Simulation summary

With r²SCAN, we obtain for Cs4Mg2MoP4 in P-42m a calculated density of 3.77 g cm⁻³ and a cohesive energy of the solid of 2.85 eV atom⁻¹. With r²SCAN+D3, we obtain for rhombohedral CaF$_2$·6H$_2$O in R-3 a calculated minimum vertical gap between the valence and conduction bands of 6.50 eV. Calculations on SbS2ClF6 in Cm with PET-MAD, harmonic (on a structure that the potential relaxed and DFT didn't) yield a frequency of the softest zone-centre optic mode with a machine-learning interatomic potential (negative when imaginary) of -99 cm^-1, a highest Γ-point phonon frequency without LO-TO splitting (machine-learning potential) of 782 cm^-1, a lowest phonon frequency at cell-doubling wavevectors from a machine-learning potential (negative if imaginary) of -101 cm^-1, a largest imaginary phonon frequency from a machine-learning potential (given as negative, 0 if none) of -101 cm^-1 and a highest phonon wavenumber calculated with a machine-learning force field of 789 cm^-1. With PBE, we obtain for tetragonal RbBiF$_4$ (rubidium bismuth fluoride) in P4/mmm a formation energy per atom of -2.55 eV atom⁻¹. Calculations on monoclinic LiAs$_2$O$_3$Cl in Cm with r²SCAN+rVV10 yield a calculated electronic band gap of 4.09 eV. Calculations on tetragonal Na$_2$MnAs (sodium manganese arsenide) in P4/nmm with r²SCAN yield a mean atomic volume of 24.6 A^3/atom. Experiment gives Gd2O2S (P-3m1) a volume of 17.12 Å³/atom (diffraction). Calculations on hexagonal gadolinium oxysulfide in P-3m1 with PBE yield a mean atomic volume of 17.3 A^3/atom. Experiment gives Cs2CdCl4 (Ruddlesden-Popper n=1, I4/mmm) an optical gap of 4.91 eV (nanostructure, 11 nm, diffuse reflectance UV-vis). With HSE06, we obtain for Ruddlesden-Popper cesium tetrachlorocadmate a calculated electronic band gap of 4.52 eV. With PBE, we obtain for monoclinic MgMoO$_4$ (magnesium molybdate) in C2/m a mean atomic volume of 19.8 A^3/atom. Calculations on hexagonal LiCaC$_2$N in P6$_3$mc with r²SCAN+rVV10 yield a magnetic moment per atom of 0.00 Bohr magnetons per atom. With r²SCAN+rVV10, we obtain for trigonal V$_2$TcO$_6$Cl$_2$ in P-3m1 a magnetic moment per atom of 0.00 Bohr magnetons per atom. Calculations on TaOsZnAl in F-43m with r²SCANh yield a calculated electronic band gap of 0.72 eV. Calculations on triclinic MnFe$_2$NbO$_6$ (manganese iron niobium oxide) in P1 with r²SCAN yield a magnetic moment per atom of 0.40 Bohr magnetons per atom. With PBE, we obtain for LiSmSe₂ in I4₁/amd (remark: 4f moments left out) a magnetic moment per atom of 0.00 Bohr magnetons per atom. Calculations on GaAlF4 in Cmcm with r²SCAN yield a mean atomic volume of 14.5 A^3/atom. Calculations on Sr2RuP in P4/nmm with r²SCAN yield a mean atomic volume of 32.0 A^3/atom. With r²SCAN, we obtain for Ag2BeSiS4 in I-4 a mean atomic volume of 19.1 A^3/atom. Calculations on CsRh4P12 in Im-3 with PBE yield a magnetic moment per atom of 0.00 Bohr magnetons per atom. With r²SCAN, we obtain for Li3Al2H8(BH4) in Pnma a magnetic moment per atom of 0.00 Bohr magnetons per atom. Calculations on orthorhombic Tl$_2$CuMnCl$_6$ (thallium copper manganese chloride) in Pbam with r²SCAN+rVV10 yield a magnetic moment per atom of 0.40 Bohr magnetons per atom. Calculations on tetragonal MgIn$_2$Te$_4$ (magnesium indium telluride) in I-42m with DD-r²SCANH with spin-orbit coupling yield a calculated electronic band gap of 1.51 eV. Calculations on CaCo2O4 in Pm with HSE06 yield a calculated electronic band gap of 4.01 eV. With r²SCAN+rVV10, we obtain for monoclinic K$_2$CuHgI$_5$ (potassium copper mercury iodide) in Cc a formation energy per atom of -0.89 eV atom⁻¹. With r²SCAN+D4, we obtain for (C4N2Cl4)(Cl2) in P-1 a magnetic moment per atom of 0.00 Bohr magnetons per atom. With r²SCAN, we obtain for rhombohedral Li$_5$GaPb intermetallic in R3m a formation energy per atom of -0.33 eV atom⁻¹. With the learned potential PET-OMat, at its own relaxed structure and not DFT's, we obtain for hexagonal TbScNiSb$_2$ (terbium scandium nickel antimonide) in P-6m2 a MLIP-relaxed volume of 22.89 A^3/atom, an E$_f$ (MLIP energies, MLIP-relaxed geometries) of -0.863 eV atom⁻¹ and an energy relative to competing phases from a machine-learning potential at its own optimized geometries of 124 meV atom⁻¹. Calculations on K3Mg2PCl4 in R-3m with G0W0@r²SCAN yield a calculated direct–fundamental quasiparticle gap difference (G₀W₀, electron–hole interaction neglected) of 0.11 eV. Calculations on trigonal IrCu$_3$H$_6$ (iridium copper hydride) in P-31c with HSE06 yield a calculated minimum vertical gap between the valence and conduction bands of 2.38 eV. With HSE06, we obtain for Ra3SrTh2O8 in Cm a calculated minimum vertical gap between the valence and conduction bands of 4.30 eV. Calculations on KCaRu4As4 in P4/mmm with r²SCAN yield a calculated density of 6.54 g cm⁻³, a decomposition energy ΔE$_d$ (compound minus competing phases) of -9 meV atom⁻¹, a cohesive energy of the solid of 4.58 eV atom⁻¹ and a N(E$_F$) of 0.38 per eV per atom. With r²SCAN+U, we obtain for hollandite NaMn$_4$O$_8$ a largest local moment of 2.91 μB, a J$_s$ of 1.09 T, an absolute spin polarisation at the Fermi level of 100 % and an energy gain of the FM state over the most stable alternative spin configuration of 6 meV per magnetic atom. With r²SCAN, we obtain for hexagonal Th$_2$Mn$_{12}$P$_7$ (thorium manganese phosphide) in P-6 a largest local moment of 3.78 μB and an absolute spin polarisation at the Fermi level of 10 %.